Calculated properties

At the MEAM (force field) level, the (110) face of tetragonal Co$_{2}$Pt$_{3}$ in I4/mmm, no. 139 (3.8-Å-thick slab) shows a surface energy of 2.3 J/m2. At the LDA level, the (110) face of cubic NiSc in Pm$\bar{3}$m, no. 221 (4.4-Å-thick slab) shows a work function of 3.4 eV. At the HSE level, the (11-20) surface of BaAuO2 in P63/mmc (10.5 Å film) (remark: doubtful: it includes the strain energy of another functional's geometry) shows a surface energy of 0.3 J/m2. At the GGA-PBEsol level, tetragonal BLa$_{2}$NiPd$_{4}$Pt in I4mm, no. 107 shows an energy of formation of -0.7 eV/atom. At the r2SCAN+SOC level, a W$_{\mathrm{Hf}}$ center in monoclinic Ge$_{2}$HfNbNi in C2/m, no. 12 (1 in every 6 substituted) (remark: doubtful: it includes the strain energy of another functional's geometry) shows a substitution energy of 2.6 eV. According to GGA-PBEsol, a Ti$_{\mathrm{Hg}}$ center in stannite Cu$_{2}$HgSiTe$_{4}$ in I$\bar{4}$2m, no. 121 (1 in every 4 substituted) (remark: doubtful: the moment doesn't fit the electron count, so bands are partly filled on this k-mesh) has a net spin moment of the cell of 1.597 μB and a largest spin moment on one atom of 1.251 μB. At the HSE level, a Mo$_{\mathrm{Ta}}$ center in cubic OTa in Pm$\bar{3}$m, no. 221 (1 in every 12 substituted) shows a substitution energy of 1.1 eV. According to SevenNet-l3i5+D3(BJ) (machine-learned potential), a V$_{\mathrm{Sb}}^{0}$ center (next to 3 S and 3 Se) in monoclinic S$_{3}$Sb$_{4}$Se$_{3}$ in P2$_{1}$/m, no. 11 (40-atom host supercell, chemical potentials taken from the elemental phases) has a defect formation energy of 1.7 eV. According to GGA-PBEsol, the (10$\bar{1}$1) face of rhombohedral Se$_{3}$Sn$_{2}$ in R$\bar{3}$c, no. 167 (5.8-Å-thick slab) has a calculated band gap of 0.3 eV. According to r2SCAN+D3(BJ)-ATM+SOC, a V$_{\mathrm{Y}}^{0}$ center in tetragonal CRu$_{2}$YZn$_{2}$ in P4/mmm, no. 123 (24-atom host supercell, chemical potentials taken from the elemental phases) has a defect formation energy of 4.6 eV. According to HSE12s, monoclinic AlCs$_{6}$Sb$_{3}$ in P2$_{1}$/m, no. 11 has a calculated band gap of 1.0 eV. At the r²SCAN level, a Mg$_{\mathrm{In}}$ center in hexagonal C$_{2}$InSnTi$_{4}$ in P$\bar{6}$m2, no. 187 (1 in every 4 substituted) shows a substitution energy of 0.7 eV. According to r²SCAN, a H$_{\mathrm{i}}^{0}$ center in tetragonal GaMoO$_{4}$ in I4$_{1}$md, no. 109 (36 atoms per supercell) has a net spin moment of the cell of 7 μB and a largest spin moment on one atom of 1.018 μB. At the r²SCAN level, a Cu$_{\mathrm{Pd}}^{0}$ center in tetragonal CuInPd$_{2}$ in P4/mmm, no. 123 (32 atoms per supercell) shows a density of states within about 0.4 eV of the Fermi level of 0.261 states/eV per atom. According to HSE, the (001) face of monoclinic O$_{2}$Ti$_{5}$ in C2/c, no. 15 (13.4-Å-thick slab) has a calculated band gap of 0.0 eV. According to HSE, a v$_{\mathrm{Nb}}^{0}$ center (site 3 of 3) in monoclinic C$_{6}$Nb$_{3}$V$_{2}$W in Pm, no. 6 (24-atom host supercell, chemical potentials taken from the elemental phases) (remark: doubtful: it includes the strain energy of another functional's geometry) has a defect formation energy of 4.6 eV. According to rev-vdW-DF2, tetragonal BrNdO in P4/nmm, no. 129 has a net moment of 1.0 μB/atom. According to rVV10, a neutral H interstitial in NbWMo2Se8 in Cm (24-atom cell, from the pure elements) has a defect formation energy of 0.6 eV. At the mTASK level, the (010) face of monoclinic AsMgPSi in Cc, no. 9 (4.1-Å-thick slab) shows an electron affinity of 3.7 eV. According to HSE12s, Ti substituting for W in BaW4O12 in Im-3m (1 in 8) has a density of states within about 0.4 eV of the Fermi level of 0.105 states/eV per atom. According to r²SCAN, a neutral Au-on-Pd antisite in ZrRhPdAu in Pmmm (32-atom cell, from the pure elements) has a defect formation energy of 1.2 eV. At the HSE level, an Ag$_{\mathrm{Cd}}$ center in monoclinic CdGaInO$_{4}$ in Cm, no. 8 (1 in every 4 substituted) shows a calculated widest gap near the Fermi level of 1.472 eV, a calculated gap between filled and empty levels of 1.472 eV, a net spin moment of the cell of 1 μB and a largest spin moment on one atom of 0.520 μB. At the BLYP+D3(BJ) level, the (111) face of cubic Br$_{6}$Cs$_{2}$Ge in Fm$\bar{3}$m, no. 225 (12.3-Å-thick slab) shows an electron affinity of 4.5 eV. According to r²SCAN, an In$_{\mathrm{Ge}}$ center (site 4 of 12) in monoclinic Ge$_{6}$SiSn in Cm, no. 8 (1 in every 36 substituted) has a lattice constant a of 7.067 Å, a lattice constant b of 4.081 Å, a lattice constant c of 26.87 Å, a mean distance from the doped site to its 4 nearest neighbours of 2.590 Å and a change in volume per atom of 0.860 %. According to HISS, a two-dimensional (2D) nanosheet of monoclinic MoO$_{4}$Zn in C2/c, no. 15 (1 monolayer) has a calculated smallest direct gap of 5.373 eV. When bulk MoO4Zn (P2/c) is measured, the band gap is 3.17 eV (powder, diffuse reflectance). According to r2SCAN+SOC, a Mg$_{\mathrm{Cu}}^{0}$ center (14-fold site) in tetragonal Cu$_{4}$Mg$_{5}$Rh in P4/mmm, no. 123 (40 atoms per supercell) has a density of states within about 0.4 eV of the Fermi level of 0.294 states/eV per atom. At the r²SCAN level, a Te$_{\mathrm{Cd}}^{0}$ center in rhombohedral CdHg$_{3}$Se$_{3}$Te in R3m, no. 160 (32 atoms per supercell) shows a mean outward shift of the defect site's first shell of neighbours of 0.105 Å and a largest shift of a host atom of 0.251 Å. At the r2SCAN+SOC level, the (110) face of tetragonal MoTa in I4/mmm, no. 139 (4.8-Å-thick slab) (remark: doubtful: it includes the strain energy of another functional's geometry) shows a surface energy of 3.3 J/m2. At the HSE level, CuIn2AsTe2 in I-4m2 shows a calculated smallest direct gap of 0.584 eV and a hole mass (harmonic mean over directions) of 0.144 m_e. At the r²SCAN level, K3NaFe2O8 in P-3m1 shows a largest spin moment on one atom of 1.338 μB. According to PET-MAD-S 1.6+D3(BJ) (machine-learned potential), In2Ga3As4Sb in I-4m2 (remark: without LO-TO splitting) has a top optical phonon of 262 cm-1. At the WC level, a Pt$_{\mathrm{Pd}}$ center (next to 4 Hf and 8 Pd) in tetragonal HfMnPd$_{6}$ in P4/mmm, no. 123 (1 in every 24 substituted) shows a density of states within about 0.4 eV of the Fermi level of 0.728 states/eV per atom, a spin polarisation near the Fermi level of 12.45 %, a net spin moment of the cell of 16.81 μB and a largest spin moment on one atom of 4.011 μB.